Computed values

We ran r2SCAN+U on LiGaO2 [Pnma] and found that its theoretical energy gap is 3.70 eV. Experiment gives LiGaO2 (Pna21) a band gap of 5.6 eV (powder, optical band gap).